Calculated properties

## Mn3GaN [P4/mmm]
hybrid DFT (HSE06) results
remark: not the ground state
atomic volume: 14 Å³/atom
expt.: Mn3GaN (Pm-3m): volume = 11.85 Å³/atom (diffraction)

## Pd<sub>2</sub>CaSrO<sub>6</sub> [Amm2]
DFT (LDA) results
atomic volume: 11 Å³/atom

## GaAlSe<sub>5</sub> [I-4], at 2 gigapascals
DFT (PBEsol) results
atomic volume: 22 Å³/atom

## In<sub>3</sub>Co<sub>3</sub>Ir<sub>3</sub>HfLu<sub>2</sub> [Imm2]
PET-OMat-S (machine-learned potential) results
remark: not the ground state
atomic volume: 17 Å³/atom

## InTe [R3m], (0001) biaxial strain, ε = -3%
r2SCAN+D3(BJ) results
atomic volume: 35 Å³/atom
expt.: unstrained InTe (Fm-3m): volume = 29.22 Å³/atom (diffraction)

## AlIn<sub>3</sub>NAs<sub>3</sub> [Cm]
hybrid DFT (HSE06) results
atomic volume: 23 Å³/atom

## AuLa<sub>2</sub>Ge [Fm-3m]
DFT (r2SCAN) results
atomic volume: 27 Å³/atom

## AlCoZnZr [F-43m]
rev-vdW-DF2 results
atomic volume: 15 Å³/atom

## LiFeO6Cl [P312]
LDA+U results
atomic volume: 9 Å³/atom

## WN<sub>2</sub> [P-6m2]
DFT (PBEsol) results
atomic volume: 9 Å³/atom
expt.: WN2 (R-3m): volume = 13.18 Å³/atom (diffraction)

## Al<sub>2</sub>In<sub>3</sub>P<sub>5</sub> [I-4m2]
r2SCAN+D4 results
atomic volume: 23 Å³/atom

## ZnO [P4<sub>2</sub>/mnm]
SOGGA results
atomic volume: 12 Å³/atom
expt.: ZnO (P63mc): volume = 11.90 Å³/atom (293 K, diffraction)

## kesterite CdCu<sub>2</sub>GeS<sub>4</sub> [I-4]
MS0 results
atomic volume: 20 Å³/atom
expt.: CdCu2GeS4 (Pmn21): volume = 19.85 Å³/atom (diffraction)

## PbSi5 [C2/m]
DFT (r2SCAN) results
atomic volume: 23 Å³/atom

## Cu<sub>4</sub>NbZn [F-43m]
r2SCAN-L results
atomic volume: 13 Å³/atom

## PtSe [P4<sub>2</sub>/mmc]
hybrid DFT (HSE06) results
atomic volume: 22 Å³/atom